Simulation summary

Compound  Space group  System  Method  Remark  Result  experiment
SmTlS₂  R3̄m, No. 166  -  HSE12  -  magnetic moment per atom 1.26 μB/atom  -
Mg2CdZnO4  Cmmm  -  MACE-MPA-0 (machine-learned potential)  -  ΔHf -2.00 eV per atom  -
YAlN2  Pna21  (010) surface, 10.5 Å film  DFT-LDA  doubtful: it includes the strain energy of another functional's geometry  surface energy 1.67 J m⁻²  -
La₂Au₃GaAl₄  C222, No. 21  lutetium substituting for lanthanum, 1 in 6  SCAN+rVV10  -  electronic DOS in a window of about ±0.4 eV centered on the Fermi energy 0.409 states/eV per atom  -
ordered Mg₀.₅Cd₀.₅Se₀.₂₅Te₀.₇₅  Pmm2, No. 25  neutral tellurium vacancy (site 2 of 2), 32-atom cell, from the pure elements  r2SCAN meta-GGA  -  defect formation energy 3.03 eV  -
Mg2RuPt9  P4/mmm  Au substituting for Pt (site 3 of 4), 1 in 18  HSE06 hybrid DFT  doubtful: it includes the strain energy of another functional's geometry  substitution energy 0.42 eV  -
Pd₄Al  P2₁3, No. 198  (001) surface plane, 6.6 Å film  GGA-PBEsol  -  surface energy 1.85 J m⁻²  -
Pd₃NiCu₂  P4/mmm, No. 123  (110) surface plane, 8.3 Å film  DFT-LDA  doubtful: it includes the strain energy of another functional's geometry  surface energy 2.00 J m⁻²  -
Y2RuNiGa4  Amm2  -  HSEsol  -  electronic DOS in a window of about ±0.4 eV centered on the Fermi energy 0.450 states/eV per atom  -
ordered Al₀.₇₅Ga₀.₂₅Sb₀.₅As₀.₅  Amm2, No. 38  -  GGA-PBEsol  -  ΔHf -0.17 eV per atom  -
PbO (plumbous oxide)  P6₃mc, No. 186  ultrathin sheet, 2 layers  HSE06 hybrid DFT  -  theoretical lowest direct band-gap energy E_dir 3.046 eV; reciprocal of the direction-averaged inverse hole effective mass 2.983 mₑ  bulk PbO (P4/nmm): smallest direct gap = 2.84 eV (300 K, optical absorption)
Cu₂O (dicopper oxide)  Cmcm, No. 63  (100) surface plane, 11.0 Å film  HSE12s  -  CBM depth below vacuum 3.82 eV  Cu2O (Pn-3m): electron affinity = 3.1 eV (approximate value)